Simulation summary

Q: What does LDA give for L21 GaCo2Zr (remark: doubtful: the smearing may have much effect on the result)?
A: The spin polarization near the Fermi level is 9.28 % and the maximum local spin moment is 0.194 Bohr magnetons.

Task: estimate the SCAN+rVV10 result for Sn3V2S6Se4 (space group P3m1).
Answer: spin polarization near the Fermi level 66.04 % and maximum local spin moment 1.430 Bohr magnetons

Task: estimate the WC result for NiPt6Fe (space group P4/mmm) (ε_biax = +1% in the (001) plane) (remark: doubtful).
Answer: spin polarization near the Fermi level -23.60 %

Q: What does PBEsol give for Mn7SrO12 (space group Im-3) (ε_biax = -1% in the (001) plane) (remark: doubtful: two programs disagree under PBEsol)?
A: The spin polarization near the Fermi level is -1.37 %.

Task: estimate the r2SCAN result for AlCuPtRu (space group F-43m) (remark: doubtful).
Answer: spin polarization near the Fermi level -46.65 %, C11 172.0 GPa, C12 213.8 GPa, C44 74.34 GPa and maximum local spin moment 0.818 Bohr magnetons

Q: What does r2SCAN give for OsU2C2 (space group I4/mmm) (ε_biax = +2.4% in the (001) plane) (remark: doubtful)?
A: The spin polarization near the Fermi level is 59.79 %, the energy relative to the unstrained structure is 19.41 meV atom⁻¹ and the half-trace of the in-plane stress tensor (compression negative) is 7.676 GPa.

Task: estimate the r2SCAN result for Al2Pt2Ce (space group P4/nmm).
Answer: spin polarization near the Fermi level 39.20 % and maximum local spin moment 0.852 Bohr magnetons

Task: estimate the MS1 result for Co3Re (space group P63/mmc).
Answer: spin polarization near the Fermi level 56.46 % and maximum local spin moment 0.912 Bohr magnetons

Task: estimate the HSE06 result for NiGeS3 (space group P-31m).
Answer: spin polarization near the Fermi level 99.83 % and maximum local spin moment 1.262 Bohr magnetons

Q: What does LDA give for Mn5Pt4Au (space group P4/mmm) (remark: not the ground state; doubtful)?
A: The spin polarization near the Fermi level is -39.86 %.

Q: What does PBEsol give for Fe4EuCaSi4 (space group Cmmm) (ε_biax = -3% in the (010) plane)?
A: The spin polarization near the Fermi level is -1.51 %, the maximum local spin moment is 6.547 Bohr magnetons and the half-trace of the in-plane stress tensor (compression negative) is -4.832 GPa.

Task: estimate the AM05 result for Pt5NiZn4 (space group P4/mmm) (remark: doubtful).
Answer: spin polarization near the Fermi level -38.58 %

Task: estimate the PBEsol result for cubic VCaO3 (at the lattice parameters of SrVO3) (remark: doubtful: the k-mesh, or the interpolation on it, may be too coarse).
Answer: spin polarization near the Fermi level 11.46 % and maximum local spin moment 0.235 Bohr magnetons

Q: What does PBEsol give for Ir2FeHf3 (space group P4/mmm) (ε_biax = -1.2% in the (001) plane)?
A: The spin polarization near the Fermi level is 20.89 %, the maximum local spin moment is 1.052 Bohr magnetons, the energy relative to the unstrained structure is 4.068 meV atom⁻¹ and the half-trace of the in-plane stress tensor (compression negative) is -2.467 GPa.

Task: estimate the r2SCAN result for Ru2Y2O7 (space group Fd-3m) ((001)-plane biaxial strain: -3%, cell clamped out of plane).
Answer: spin polarization near the Fermi level -92.18 %, maximum local spin moment 1.586 Bohr magnetons and half-trace of the in-plane stress tensor (compression negative) -16.39 GPa
In experiments on unstrained Ru2Y2O7 (cubic pyrochlore, Fd-3m), the ordered moment is 1.36 μB (for Ru, neutron powder diffraction).

Q: What does LDA give for NiCuDyGe2 (space group I-4m2)?
A: The spin polarization near the Fermi level is -88.43 % and the maximum local spin moment is 4.707 Bohr magnetons.

Q: What does PBEsol give for Mg2GdNi9 (space group R-3m) (remark: doubtful)?
A: The spin polarization near the Fermi level is 16.70 %.

Task: estimate the HSE06 result for Sn2TiIn3O6 (space group C2/c) (remark: doubtful).
Answer: spin polarization near the Fermi level 9.98 % and maximum local spin moment 0.654 Bohr magnetons

Task: estimate the PBEsol result for NiNa3O2 (space group P42/mnm) (ferromagnetic).
Answer: spin polarization near the Fermi level -97.54 % and maximum local spin moment 0.766 Bohr magnetons

Q: What does PBEsol give for Ni4Pt7 (space group P-1)?
A: The spin polarization near the Fermi level is -32.41 % and the maximum local spin moment is 0.724 Bohr magnetons.

Q: What does LDA give for Au5Ni4 (space group I4/mmm) (remark: doubtful)?
A: The spin polarization near the Fermi level is -28.70 %.

Task: estimate the rVV10 result for Nb2MoReTe8 (space group P3m1) (remark: doubtful: the cells may be in different spin or electronic states, so their differences needn't come from the stated change).
Answer: spin polarization near the Fermi level 2.27 %

Task: estimate the rev-vdW-DF2 result for VWTa2Te8 (space group P3m1) (ε_biax = -0.8% in the (0001) plane).
Answer: spin polarization near the Fermi level -4.53 %, maximum local spin moment 0.877 Bohr magnetons and half-trace of the in-plane stress tensor (compression negative) -1.039 GPa

Task: estimate the rev-vdW-DF2 result for VZrS2Se2 (space group P-3m1) (ε_biax = -2% in the (0001) plane).
Answer: spin polarization near the Fermi level 16.67 %, maximum local spin moment 0.885 Bohr magnetons, energy relative to the unstrained structure 7.213 meV atom⁻¹ and half-trace of the in-plane stress tensor (compression negative) -2.619 GPa